DFT results

## LaPtCdCu [No. 216]
GGA-PBEsol results
ΔHf: -0.4 eV atom⁻¹

## Na3Cu5O4 [No. 8]
MACE-MPA-0 (machine-learned potential) results
ΔHf: -0.9 eV atom⁻¹

## Cd2ZnSeTe2 [No. 156]
r²SCAN results
G_VRH: 17.68 GPa
E_Hill: 47.11 GPa
elastic constant C11: 74.21 GPa
elastic constant C12: 34.04 GPa
elastic constant C13: 30.78 GPa

## LuIn2Ga [No. 123]
GGA-PBEsol results
bulk modulus B0: 68 GPa

## GdYNi7 [No. 166]
PBE+U results
net magnetic moment μ: 0.6 μB per atom

## PdPt5GeSi5 [No. 25]
GGA-PBEsol results
volume: 15 Å³/atom

## AgInSe2 [No. 156]
RPBE results
volume: 31 Å³/atom
measured: AgInSe2 (I-42d): volume 27.00 Å³/atom (diffraction)

## AgCuIn2Se4 [Fmm2]
HSE results
remark: doubtful: it includes the strain energy of another functional's geometry
energy per atom referenced to the I-4 atomic arrangement: 2.349 meV/atom